First-principles data

| Compound | Symmetry | System | Functional | Result | lab value |
|---|---|---|---|---|---|
| KHS | P21/m | -1.2% biaxial strain in the (001) plane | r2SCAN | a 4.302 angstrom; length of lattice vector b 4.868 angstrom; unit-cell parameter c 6.612 angstrom; mass per unit volume 1.761 g/cc; average nearest-neighbor distance 1.864 angstrom; d_min(H–first shell) 1.345 angstrom | KHS (P21/m): a = 4.306, b = 4.91, c = 6.538 Å (4 K, neutron powder diffraction, on the paper's own axes); unstrained KHS (B22, R-3m): density 1.71 g/cm³ |
| GeSiO4 | Cmmm | -3% biaxial strain in the (001) plane | r2SCAN | a 5.866 angstrom; length of lattice vector b 5.929 angstrom; unit-cell parameter c 2.828 angstrom; mass per unit volume 5.561 g/cc; average nearest-neighbor distance 1.774 angstrom; d_min(Ge–first shell) 1.849 angstrom | - |
| Nb2TiSiC4 | P3m1 | +1.6% uniaxial strain along [11-20] | r2SCAN | a 3.345 angstrom; unit-cell parameter c 10.62 angstrom; mass per unit volume 4.956 g/cc; average nearest-neighbor distance 1.995 angstrom; d_min(Nb–first shell) 2.059 angstrom; maximum distance from Nb to its first-shell neighbors 2.094 angstrom | - |
| Co2MnMg | P4/mmm, #123 | -1.5% (001) biaxial strain | r2SCAN | a 2.820 angstrom; unit-cell parameter c 6.190 angstrom; mass per unit volume 6.649 g/cc; average nearest-neighbor distance 2.463 angstrom; d_min(Co–first shell) 2.397 angstrom; maximum distance from Co to its first-shell neighbors 2.820 angstrom | - |
| SnGe3SeTe3 | Pm, #6 | - | r2SCAN+rVV10 | a 4.734 angstrom; length of lattice vector b 4.111 angstrom; unit-cell parameter c 11.63 angstrom; mass per unit volume 5.860 g/cc; average nearest-neighbor distance 2.700 angstrom; conventional unit cell angle β 90.23 deg | - |
| tetragonal yttrium disilicide | - | - | r2SCAN | a 3.977 angstrom; unit-cell parameter c 14.55 angstrom; mass per unit volume 4.187 g/cc; average nearest-neighbor distance 2.582 angstrom; d_min(Si–first shell) 2.345 angstrom; maximum distance from Si to its first-shell neighbors 2.396 angstrom | a = 4.04, c = 13.42 Å (alpha-ThSi2 type), density 4.39 g/cm³ (tetragonal, theoretical density) |
| SnGaMn | I4mm, #107 | +1.5% (001) biaxial strain | r2SCAN | a 3.575 angstrom; unit-cell parameter c 8.823 angstrom; mass per unit volume 7.166 g/cc; average nearest-neighbor distance 2.852 angstrom; d_min(Ga–first shell) 2.848 angstrom; maximum distance from Ga to its first-shell neighbors 2.973 angstrom | - |
| Ti2C | Fd-3m | - | r2SCAN | a 8.621 angstrom; mass per unit volume 4.468 g/cc; average nearest-neighbor distance 2.102 angstrom; smallest separation between any titanium atom and another atom 2.102 angstrom | a = 8.6 Å (ordered carbon vacancies, 33 at.% C) |
| ordered InP0.8Sb0.2 | I-4m2, #119 | - | r2SCAN | a 4.271 angstrom; unit-cell parameter c 30.12 angstrom; mass per unit volume 4.954 g/cc; average nearest-neighbor distance 2.596 angstrom; d_min(Sb–first shell) 2.769 angstrom; maximum distance from Sb to its first-shell neighbors 2.769 angstrom | - |
| TiZrHfS6 | P3m1, #156 | -0.75% uniaxial strain parallel to [11-20] | rVV10 | a 3.612 angstrom; unit-cell parameter c 17.39 angstrom; mass per unit volume 4.330 g/cc; average nearest-neighbor distance 2.533 angstrom; d_min(Ti–first shell) 2.479 angstrom; maximum distance from Ti to its first-shell neighbors 2.489 angstrom | - |
| wurtz-stannite CdAg2SiS4 | - | +0.8% (010) biaxial strain | HSE06 | a 7.757 angstrom; length of lattice vector b 7.016 angstrom; unit-cell parameter c 6.665 angstrom; mass per unit volume 4.436 g/cc; average nearest-neighbor distance 2.289 angstrom; d_min(Ag–first shell) 2.550 angstrom | CdAg2SiS4 (Pmn21): a = 7.957 Å (single crystal, 294 K, single-crystal X-ray diffraction, on the paper's own axes) |
| CuPt2 | P63/mmc, #194 | - | r2SCAN | a 2.718 angstrom; unit-cell parameter c 13.32 angstrom; mass per unit volume 17.67 g/cc; average nearest-neighbor distance 2.637 angstrom | - |
| InAl2Co4Mn | Pmmm, #47 | - | PBEsol | a 2.911 angstrom; length of lattice vector b 4.087 angstrom; unit-cell parameter c 8.134 angstrom; mass per unit volume 7.883 g/cc; average nearest-neighbor distance 2.434 angstrom | - |
| ordered Cd0.5Hg0.5S | P3m1, #156 | -1.2% (0001) biaxial strain | PBEsol | a 4.100 angstrom; unit-cell parameter c 6.827 angstrom; mass per unit volume 6.300 g/cc; average nearest-neighbor distance 2.524 angstrom; d_min(S–first shell) 2.517 angstrom; maximum distance from S to its first-shell neighbors 2.538 angstrom | - |
| Sr2Zn2Al | Immm | - | PBEsol | a 4.487 angstrom; length of lattice vector b 5.721 angstrom; unit-cell parameter c 9.919 angstrom; mass per unit volume 4.343 g/cc; average nearest-neighbor distance 2.900 angstrom | - |
| 1T-HfSe2 | P-3m1 | -0.5% uniaxial strain along [11-20] | r2SCAN+D3(BJ) | a 3.742 angstrom; unit-cell parameter c 6.205 angstrom; mass per unit volume 7.448 g/cc; average nearest-neighbor distance 2.659 angstrom; d_min(Se–first shell) 2.659 angstrom; maximum distance from Se to its first-shell neighbors 2.663 angstrom | unstrained HfSe2 (P-3m1): density 7.46 g/cm³; unstrained HfSe2 (octahedral coordination, P-3m1): a = 3.748, c = 6.159 Å |
| Rh5Cr | Cmmm, #65 | - | PBEsol | a 3.749 angstrom; length of lattice vector b 11.22 angstrom; unit-cell parameter c 3.762 angstrom; mass per unit volume 11.89 g/cc; average nearest-neighbor distance 2.612 angstrom | - |
| Pt3TeS4Se | R3, #146 | - | r2SCAN+D3(BJ) | a 6.337 angstrom; unit-cell parameter c 15.52 angstrom; mass per unit volume 8.490 g/cc; average nearest-neighbor distance 2.430 angstrom; average distance between Pt and its 6 nearest neighbours 2.463 angstrom | - |
| Ga6Se5S | P3m1, #156 | at 3 gigapascals | r2SCAN+D3(BJ) | a 3.674 angstrom; unit-cell parameter c 22.84 angstrom; mass per unit volume 5.258 g/cc; average nearest-neighbor distance 2.401 angstrom; d_min(Se–first shell) 2.421 angstrom; maximum distance from Se to its first-shell neighbors 2.424 angstrom | - |
| LiAgGa2Te4 | I-4 | - | r2SCAN | a 6.363 angstrom; unit-cell parameter c 11.98 angstrom; mass per unit volume 5.234 g/cc; average nearest-neighbor distance 2.670 angstrom | - |
| ordered Ga0.25Al0.75N | P-43m, #215 | at 10 gigapascals | r2SCAN | a 4.337 angstrom; mass per unit volume 4.207 g/cc; average nearest-neighbor distance 1.871 angstrom; d_min(N–first shell) 1.863 angstrom; maximum distance from N to its first-shell neighbors 1.923 angstrom; volumetric strain -4.295 % | - |
| TiHfSi | P4/nmm, #129 | +0.8% uniaxial strain parallel to [110] | r2SCAN | a 3.772 angstrom; unit-cell parameter c 7.247 angstrom; mass per unit volume 8.194 g/cc; average nearest-neighbor distance 2.690 angstrom; d_min(Hf–first shell) 2.748 angstrom; maximum distance from Hf to its first-shell neighbors 2.772 angstrom | - |
| ordered In0.5Al0.5N | P3m1, #156 | at 6 gigapascals | r2SCAN | a 3.269 angstrom; unit-cell parameter c 5.407 angstrom; mass per unit volume 5.635 g/cc; average nearest-neighbor distance 1.931 angstrom; d_min(Al–first shell) 1.841 angstrom; maximum distance from Al to its first-shell neighbors 1.962 angstrom | - |
| NiGe (nickel germanide) | P4/nmm, #129 | -1.5% (110) biaxial strain | r2SCAN | a 3.289 angstrom; unit-cell parameter c 4.696 angstrom; mass per unit volume 8.586 g/cc; average nearest-neighbor distance 2.307 angstrom; d_min(Ni–first shell) 2.307 angstrom; maximum distance from Ni to its first-shell neighbors 2.774 angstrom | - |
| BeCd2SSe2 | P3m1, #156 | - | HSE06 | a 6.989 angstrom; length of lattice vector b 4.036 angstrom; unit-cell parameter c 10.07 angstrom; mass per unit volume 4.955 g/cc; average nearest-neighbor distance 2.376 angstrom; mean Be NN distance 2.055 angstrom | - |
| BiKSSe | R3m, #160 | - | r2SCAN | a 4.204 angstrom; unit-cell parameter c 22.65 angstrom; mass per unit volume 5.161 g/cc; average nearest-neighbor distance 2.974 angstrom; average distance between S and its 6 nearest neighbours 3.034 angstrom | - |
| PtTiS2Se2 | P-3m1, #164 | - | r2SCAN+D3(BJ) | a 3.569 angstrom; unit-cell parameter c 11.21 angstrom; mass per unit volume 6.247 g/cc; average nearest-neighbor distance 2.470 angstrom | - |
| In3ZnAsSe4 | P1, #1 | - | r2SCAN | a 5.864 angstrom; length of lattice vector b 7.154 angstrom; unit-cell parameter c 7.195 angstrom; mass per unit volume 5.280 g/cc; average nearest-neighbor distance 2.533 angstrom | - |
| ZnAuPd | I4mm, #107 | +2.25% (001) biaxial strain | r2SCAN | a 3.011 angstrom; unit-cell parameter c 10.08 angstrom; mass per unit volume 13.40 g/cc; average nearest-neighbor distance 2.621 angstrom; d_min(Pd–first shell) 2.583 angstrom; maximum distance from Pd to its first-shell neighbors 3.011 angstrom | - |
| Pb2CdS2Te | Cm | - | r2SCAN | a 7.341 angstrom; length of lattice vector b 4.239 angstrom; unit-cell parameter c 10.41 angstrom; mass per unit volume 7.370 g/cc; average nearest-neighbor distance 2.921 angstrom; average distance between S and its 6 nearest neighbours 2.950 angstrom | - |
| chalcopyrite zinc germanium arsenide | - | +2.4% (001) biaxial strain | r2SCAN | a 5.809 angstrom; unit-cell parameter c 10.95 angstrom; mass per unit volume 5.174 g/cc; average nearest-neighbor distance 2.463 angstrom; d_min(Ge–first shell) 2.458 angstrom; maximum distance from Ge to its first-shell neighbors 2.458 angstrom | unstrained ZnGeAs2 (chalcopyrite, I-42d): a = 5.672, c = 11.153 Å (298 K), density 5.32 g/cm³ |
| Nb5Ti | Cmmm, #65 | at 10 gigapascals | r2SCAN | a 4.563 angstrom; length of lattice vector b 13.68 angstrom; unit-cell parameter c 3.243 angstrom; mass per unit volume 8.403 g/cc; average nearest-neighbor distance 2.778 angstrom; d_min(Ti–first shell) 2.799 angstrom | - |